First-principles data

crystal  symmetry  system  theory  remark  calculated E$_{g}$ [eV]  measured
Pb$_{2}$SnSSe$_{2}$  Imm2  (100) facet, thickness t = 8.4 Å  r²SCAN  -  1.16  -
Cs$_{2}$Sb  Pnma  -  HISS  -  0.88  -
PtNi8  I4/mmm  (100) surface, 15.0 Å film  HSEsol  -  0.00  -
Ta (tantalum)  Fd$\bar{3}$m  -  GGA-PBEsol  -  0.00  Ta (Im-3m): band gap = 0 eV (a metal, no gap)
In5As2Sb3  Imm2  -  rMS-RPBEl  -  0.00  InAs0.4Sb0.6 (alloy, F-43m): optical gap = 0.1 eV (298 K, approximate composition of gap minimum; may be raised by Moss-Burstein shift, optical absorption)
BaMg$_{2}$Au  -  film, in (001) orientation,, thickness ≈ 13 Å, indices referred to the ordered cell, Cd substituted for the outermost Mg  rev-vdW-DF2  -  0.00  -
ordered Ba$_{0.5}$Ca$_{0.5}$As  P$\bar{6}$m2  (11$\bar{2}$0) facet, thickness t = 9.5 Å  HSE  -  0.25  -
Zr$_{2}$IrZn  P2$_{1}$/m  (010) facet, thickness t = 4.3 Å  r²SCAN  -  0.00  -
WCr8  I4/mmm  (110) surface, 12.1 Å film  r2SCAN+rVV10  -  0.00  -
VCo$_{3}$Ga$_{2}$  P4/mmm  -  HSE  -  0.00  -
ordered Hf$_{0.5}$Zr$_{0.5}$W$_{2}$O$_{8}$  C2/m  -  GW (G0W0 from r2SCAN)  -  5.63  -
ordered Rb$_{2}$Te$_{0.5}$S$_{0.5}$Se$_{2}$  Cm  -  WC  -  0.83  -
Ca$_{3}$ZnAl$_{3}$Ge$_{2}$  P$\bar{6}$2m  (10$\bar{1}$0) facet, thickness t = 18.1 Å  HISS  -  0.00  -
Pt2Se3Te  P1  -  HSE06+D3(BJ)  -  0.00  -
RbErO$_{2}$  R$\bar{3}$m  -  HSE  -  0.00  -
Pd$_{2}$Co$_{8}$Ni  C2/m  -  HSE  doubtful: the cell isn't fully relaxed  0.00  -
Mn$_{2}$Pt$_{6}$Ni  Fmmm  (001) facet, thickness t = 5.8 Å  HSE  not the ground state  0.00  -
Zr2S3Se  Pmn21  sheet, 4 layers  HSE06+D3  -  1.42  -
MgGa  P$\bar{6}$m2  -  HSE12  -  0.00  -
Zr$_{4}$AuIn$_{3}$  P4/mmm  (110) facet, thickness t = 11.0 Å  HSE  -  0.00  -
BaCuAs  Cmcm  -  GGA-PBEsol  -  0.00  -
Cd$_{2}$OS  Cm  (010) facet, thickness t = 5.8 Å  HSE  -  2.29  -
FeSeO  P2$_{1}$/c  (010) facet, thickness t = 5.2 Å  GGA-PBEsol  -  0.00  -
Ba$_{2}$La$_{4}$As$_{3}$N$_{2}$  I4/mmm  (101) facet, thickness t = 4.8 Å  GGA-PBEsol  -  0.00  -
Li4ZnN2  R-3m  (11-20) surface, 9.0 Å film  HSEsol  -  2.20  -
LaInO  P4/nmm  (100) facet, thickness t = 4.0 Å  HISS+SOC  -  0.00  -
W2GeSi3  Immm  (010) surface, 11.9 Å film  r²SCAN  -  0.00  -
Ti$_{5}$Sb$_{3}$  I4/mcm  (101) facet, thickness t = 9.6 Å  r²SCAN  -  0.00  -
RhPt$_{2}$Ga$_{2}$  P$\bar{3}$m1  (0001) facet, thickness t = 10.4 Å  HSE  -  0.00  -
Y$_{4}$Cu$_{4}$O$_{4}$Se$_{3}$S  I4mm  -  evGW0@r2SCAN  -  2.24  -
Y$_{4}$RuIr$_{2}$  R$\bar{3}$m  (10$\bar{1}$1) facet, thickness t = 8.1 Å  HSE  -  0.00  -
TaMnFeSn  F-43m  -  HISS  doubtful: the k-points may have missed a band edge, or a crossing of bands  2.09  -